DFT results

We ran MACE-MPA-0 (machine-learned potential) on BaSrSe2O6 in R-3 (+1% uniaxial strain along [1-100]) and found that its energy relative to the unstrained structure is 0.319 meV atom⁻¹ and its stress along the uniaxial loading direction (positive for tension) is 0.548 GPa.

We ran r²SCAN on ZnSnSb2 in I-42d and found that its unit-cell edge length a is 6.311 Å, its c-axis length is 12.67 Å, its mass density is 5.628 g cm⁻³, its average nearest-neighbor distance is 2.692 Å, its d_min(Sb–first shell) is 2.645 Å and its longest center-to-vertex distance in the Sb coordination polyhedron is 2.834 Å. Experiment gives it a = 6.284, c = 12.556 Å (295 K, powder XRD) and a density of 5.752 g/cm³ (chalcopyrite, X-ray).

We ran MACE-MPA-0 (machine-learned potential) on Mg3BN3 in P63/m, hexagonal and found that its bulk modulus K is 119 GPa.

When TaIrNiZn in I-4m2, tetragonal is calculated with SevenNet-l3i5 (machine-learned potential), the wavenumber of the lowest-lying optical phonon at the Brillouin zone centre (negative if imaginary) is 95.14 cm^-1.